Simulation summary

[PBE+D3(BJ)] InGa3Se4 (space group Cm), +1.5% uniaxial strain along [100]: largest In–ligand distance in the first coordination shell = 2.633 Å, average transverse strain = -0.181 %
[Stillinger-Weber (force field)] ordered Hg0.5Zn0.5Se (space group R3m, no. 160), (11-20) plane strained biaxially by +2.4%: strain energy = 8.561 meV/atom, mean in-plane stress σ_∥ (positive = tensile) = 2.245 GPa
[PET-OMAD-S (machine-learned potential)] cubic CaTiO3 (space group Pm-3m): volume per atom = 11 Å3/atom; vs experiment: CaTiO3 (Pnma): volume = 11.18 Å³/atom (diffraction)
[PET-OMAD-S+D3(BJ) (machine-learned potential)] Al4N3F3 (space group C2, no. 5), (001) plane strained biaxially by +1%: volume per atom = 10 Å3/atom